Simulation summary

Crystal & Symmetry & System & Functional & Remark & Cell volume per atom [Å^3/atom] & observed \\
\hline
ZrTi6N7 & C2/m & - & GFN1-xTB (tight binding) & - & 9.2 & - \\
MgZr2P3Cl & P4/mmm & - & DFT-PBEsol & - & 20.0 & - \\
Fe & I4/mmm & +0.8% uniaxial strain along [100] & DFT (LDA) & - & 10.0 & unstrained Fe (Im-3m): volume 11.78 Å³/atom (298 K, diffraction) \\
AgLaTa2O7 & P4/mmm & - & DFT-PBEsol & - & 14.5 & - \\
HfVW & Imma & - & DFT-PBE & - & 17.3 & - \\
Fe3Co2Ni & Cmmm & under biaxial strain of -2% in the (001) plane & EAM (force field) & doubtful: it relaxed to a cell whose proportions differ from the given one's by over 8% & 11.3 & - \\
CaInNH2 & P-6m2 & P = 2 GPa & rev-vdW-DF2 & - & 18.0 & - \\
Sn2Si3 & Cm & - & SevenNet-0 (machine-learned potential) & - & 25.9 & - \\
normal spinel MgAl2O4 & - & under biaxial strain of -0.5% in the (001) plane & DFT-PBEsol & - & 9.5 & unstrained MgAl2O4 (Fd-3m): volume 9.42 Å³/atom (diffraction) \\
AuSbTe2 & P3m1 & - & SevenNet-0 (machine-learned potential) & - & 36.5 & - \\
zinc-blende InAs & - & under biaxial strain of -1% in the (001) plane & revPBE+D3(BJ) & - & 28.1 & unstrained InAs (F-43m): volume 27.79 Å³/atom (diffraction) \\
Fe7Co6Ni & P2/m & under biaxial strain of +0.5% in the (001) plane & MEAM (force field) & - & 11.7 & - \\
zinc-blende Si0.5Ge0.5 & - & - & DFT-PBE & - & 22.1 & - \\
zinc-blende TiC & F-43m & - & PET-MAD-S 1.6 (machine-learned potential) & - & 13.1 & TiC (Fm-3m): volume 10.13 Å³/atom (diffraction) \\
Zr2TiVSi4 & Pmmm & P = 5 GPa & PET-MAD-S 1.6 (machine-learned potential) & doubtful: the cells may differ in a second way, such as a distortion that only some of them made, so their differences needn't come from the stated change & 15.5 & - \\
PbGe7 & Pmm2 & - & GFN1-xTB (tight binding) & - & 26.1 & - \\